Formula & Symmetry & System & Method & Remark & Result & measured \\
\hline
La2Ni4P3 & I-4m2, No. 119 & (100) surface, 5.9 Å film & DFT-r2SCAN & - & average DOS within approximately ±0.2 eV of the Fermi level 0.675 states/eV per atom & - \\
HfZr2NbN4 & P4/mmm, No. 123 & - & r²SCAN+D3(BJ)-ATM & - & enthalpy of formation -1.8 eV/atom & - \\
TiSnS4 & P21/c, No. 14 & (010) surface, 9.2 Å film & N12 & doubtful: it includes the strain energy of another functional's geometry & surface energy γ -0.5 J/m2 & - \\
MnFe2CoNi8 & P4/mmm, No. 123 & neutral missing Fe atom (v_Fe), 48-atom cell & DFT-r2SCAN & - & average DOS within approximately ±0.4 eV of the Fermi level 0.620 states/eV per atom; degree of spin polarisation around E_F -49.73 %; total magnetic moment per cell 63.71 μB; maximum atom-resolved spin moment 3.552 μB & - \\
Ca2HfPbO6 & P21/c, No. 14 & (010) surface, 5.8 Å film & DFT-r2SCAN & - & electron affinity χ 3.7 eV & - \\
IrNi2AgO6 & R3, No. 146 & Co incorporated on the Ni sublattice (Co_Ni) (3-fold site), 25% Co & DFT-r2SCAN & doubtful & average DOS within approximately ±0.4 eV of the Fermi level 0.606 states/eV per atom; degree of spin polarisation around E_F 0.72 %; total magnetic moment per cell 5.683 μB; maximum atom-resolved spin moment 2.385 μB & - \\
wolframite-type InVO4 & P2/c, No. 13 & Se incorporated on the In sublattice (Se_In), 1 in 8 & DFT-PBEsol & - & total magnetic moment per cell 1 μB; maximum atom-resolved spin moment 0.314 μB & - \\
AgGaS2 & Pna21, No. 33 & (010) surface, 4.0 Å film & GAM & - & computed E_g (direct) 2.631 eV & AgGaS2 (Pna21): band gap 2.81 eV (nanostructure, UV-vis absorption edge) \\
BeAg2SnTe4 & I-42m & (100) surface, 6.1 Å film & DFT-HSE06 & - & electron affinity χ 4.5 eV & - \\
W4AlSe8 & F-43m, No. 216 & Cl incorporated on the Se sublattice (Cl_Se) (4-fold site), 1 in 16 & HISS & doubtful: the cells may differ in a second way, such as a distortion that only some of them made, so their differences needn't come from the stated change & average DOS within approximately ±0.4 eV of the Fermi level 0.230 states/eV per atom & - \\
YPt2Ge & Pnma, No. 62 & - & DFT-HSE06 & - & average DOS within approximately ±0.4 eV of the Fermi level 0.282 states/eV per atom & - \\
TiMoC & R3m & S substituting for C (site 2 of 2), 1 in 8 & WC & - & average DOS within approximately ±0.4 eV of the Fermi level 0.740 states/eV per atom & - \\
Au5Zn2 & C2/c, No. 15 & (001) surface, 11.0 Å film & DFT-r2SCAN & - & mean nearest-neighbor separation 2.616 Å; film thickness measured between the outermost atomic centers 9.381 Å; minimum distance between any two atoms 2.541 Å & - \\
Ca2Au3InGa4 & P-4m2, No. 115 & - & vdW-DF & - & average DOS within approximately ±0.4 eV of the Fermi level 0.415 states/eV per atom & - \\
TaW3S4Se4 & Cm, No. 8 & - & MS2 & - & average DOS within approximately ±0.4 eV of the Fermi level 0.270 states/eV per atom & - \\
Ta4Al5 & I4/mmm, No. 139 & neutral missing Al atom (v_Al) (next to 8 Al and 4 Ta), 27-atom cell & DFT-r2SCAN & - & mean outward relaxation of the nearest neighbours around the defect -0.032 Å; largest host-atom relaxation distance 0.051 Å & - \\
CaVO3 & - & (100) film, about 8 Å thick, with S for the outermost O & HSE12s & - & maximum atom-resolved spin moment 1.536 μB & - \\
GaAl6P4As3 & Imm2 & neutral As-on-P antisite (site 2 of 2), 28-atom cell & DFT-r2SCAN & - & mean outward relaxation of the nearest neighbours around the defect 0.057 Å; largest host-atom relaxation distance 0.067 Å & - \\
PdAgZnIn & F-43m, No. 216 & (110) surface, 9.0 Å film & DFT-r2SCAN & - & work function 4.5 eV & - \\
Sn2GeSi2 & C2/m & (110) surface, 8.2 Å film, hydrogen-capped & HSEsol & doubtful: this k-mesh is coarse for a metal & electron affinity χ 3.2 eV & - \\
SnGe5 & P-3m1 & neutral Ge vacancy (site 5 of 5), 36-atom cell, Ge-rich & DFT-PBEsol & - & formation energy 2.2 eV & - \\
Ta2MoN3 & P-62m, No. 189 & - & DFT-HSE06 & - & average DOS within approximately ±0.2 eV of the Fermi level 0.529 states/eV per atom & - \\
YTaCo4B4 & P4/mmm, No. 123 & - & HSE12s & - & average DOS within approximately ±0.4 eV of the Fermi level 0.322 states/eV per atom & - \\
MnPt2Al & P4/mmm, No. 123 & (110) surface, 8.0 Å film & DFT-r2SCAN & not the ground state & degree of spin polarisation around E_F -10.58 %; maximum atom-resolved spin moment 4.453 μB & - \\